Calculated properties

SnSi2Ge3 [No. 9] by r2SCAN meta-GGA -> unit-cell parameter a 7.007 Å, b lattice parameter 12.16 Å, lattice constant c 6.997 Å, mass density 4.635 g/cm^3, average distance from each atom to its closest neighbor 2.432 Å, cell angle beta (conventional cell) 109.2 °
HfMoCN [No. 156], (0001) in-plane biaxial strain of -1.5% by DFT (PBEsol) -> unit-cell parameter a 2.951 Å, lattice constant c 5.557 Å, mass density 11.90 g/cm^3, average distance from each atom to its closest neighbor 2.167 Å, shortest Mo–neighbor distance in the first coordination shell 2.129 Å, longest Mo bond length in the first coordination shell 2.162 Å
ordered Mg0.5Zn0.5Te [No. 156], (0001) in-plane biaxial strain of -2.4% by DFT (PBEsol) -> unit-cell parameter a 4.290 Å, lattice constant c 22.26 Å, mass density 4.843 g/cm^3, average distance from each atom to its closest neighbor 2.658 Å, shortest Mg–neighbor distance in the first coordination shell 2.716 Å, longest Mg bond length in the first coordination shell 2.789 Å
cotunnite-type BaH2, uniaxial strain ∥ [100]: +2.4% by DFT (PBEsol) -> unit-cell parameter a 6.791 Å, b lattice parameter 4.085 Å, lattice constant c 7.671 Å, mass density 4.349 g/cm^3, average distance from each atom to its closest neighbor 2.629 Å, shortest Ba–neighbor distance in the first coordination shell 2.554 Å [experiment: BaH2 (Pnma): a = 6.81, b = 4.168, c = 7.87 Å (powder X-ray diffraction, on the paper's own axes); unstrained BaH2 (orthorhombic, Pnma): density = 4.16 g/cm³ (298 K)]
ScBiFe2O6 [No. 146], treated as non-magnetic by DFT (PBEsol) -> unit-cell parameter a 5.266 Å, lattice constant c 12.94 Å, mass density 7.400 g/cm^3, average distance from each atom to its closest neighbor 1.974 Å
NiAs-type TiSb [P63/mmc], +2% uniaxial strain along [0001] by DFT (PBEsol) -> unit-cell parameter a 3.945 Å, lattice constant c 6.335 Å, mass density 6.599 g/cm^3, average distance from each atom to its closest neighbor 2.774 Å, shortest Sb–neighbor distance in the first coordination shell 2.774 Å, longest Sb bond length in the first coordination shell 2.774 Å [experiment: unstrained TiSb (B8_1, P63/mmc): a = 4.115, c = 6.264 Å]
hexagonal Ni2In [P63/mmc] by DFT (PBEsol) -> unit-cell parameter a 4.245 Å, lattice constant c 5.159 Å, mass density 9.579 g/cm^3, average distance from each atom to its closest neighbor 2.494 Å [experiment: a = 4.19, c = 5.16 Å (B8_2)]
Cr12AsP6 [P-6] by DFT (PBE) -> unit-cell parameter a 8.858 Å, lattice constant c 3.418 Å
brunogeierite (GeFe2O4) by DFT (PBE) -> unit-cell parameter a 8.453 Å, mass density 5.461 g/cm^3, average distance from each atom to its closest neighbor 1.897 Å [experiment: a = 8.411 Å (spinel, normal spinel), density = 5.51 g/cm³ (spinel, calculated from cell)]
Zr3Ta5C8 [R-3m] by DFT (PBEsol) -> unit-cell parameter a 3.193 Å, lattice constant c 62.81 Å, mass density 11.45 g/cm^3, average distance from each atom to its closest neighbor 2.244 Å, shortest Ta–neighbor distance in the first coordination shell 2.227 Å, longest Ta bond length in the first coordination shell 2.236 Å
Ta5NbC2N4 [No. 8], uniaxial strain ∥ [001]: +3% by r2SCAN meta-GGA -> unit-cell parameter a 10.48 Å, b lattice parameter 5.826 Å, lattice constant c 5.405 Å, mass density 12.59 g/cm^3, average distance from each atom to its closest neighbor 2.102 Å, shortest Ta–neighbor distance in the first coordination shell 2.053 Å
GeSb2Se4 [No. 166], (0001) in-plane biaxial strain of +0.75% by DFT (PBEsol) -> unit-cell parameter a 3.885 Å, lattice constant c 37.76 Å, mass density 6.381 g/cm^3, average distance from each atom to its closest neighbor 2.756 Å, shortest Sb–neighbor distance in the first coordination shell 2.804 Å, longest Sb bond length in the first coordination shell 2.804 Å